{"formula": "Ag5Pd3", "sg": "Cmmm, No. 65", "xc": "r²SCAN", "volume [Å³ per atom]": 16}
{"formula": "Mn4Cu3DyO12", "sg": "Im-3, No. 204", "xc": "r2SCAN+U", "volume [Å³ per atom]": 10}
{"formula": "Ga2Dy", "sg": "P6/mmm, No. 191", "xc": "r²SCAN", "volume [Å³ per atom]": 21, "experiment": "volume 20.70 Å³/atom (diffraction)"}
{"formula": "Ag2Pd7Y3", "sg": "R-3m, No. 166", "xc": "r²SCAN", "volume [Å³ per atom]": 19}
{"formula": "RhPt2Rb2S4", "sg": "Fmmm, No. 69", "xc": "r2SCAN+rVV10", "volume [Å³ per atom]": 24}
{"formula": "Ir2SrGeSi", "sg": "P4/nmm, No. 129", "xc": "r²SCAN", "volume [Å³ per atom]": 18}
{"formula": "CuZrSnS4", "sg": "Imma", "xc": "r²SCAN", "volume [Å³ per atom]": 21}
{"formula": "IrGaCa2O6", "sg": "C2/m, No. 12", "xc": "r²SCAN", "volume [Å³ per atom]": 11}
{"formula": "Bi2In2Au3", "sg": "C2/m, No. 12", "xc": "r2SCAN+rVV10", "volume [Å³ per atom]": 25}
{"formula": "NOClF4", "sg": "I4cm, No. 108", "xc": "r2SCAN+rVV10", "volume [Å³ per atom]": 14}
{"formula": "PaNaS3", "sg": "R-3, No. 148", "xc": "r2SCAN+rVV10", "volume [Å³ per atom]": 26}
{"formula": "Ni2Sc3Ge4", "sg": "C2/m, No. 12", "xc": "r²SCAN", "volume [Å³ per atom]": 16}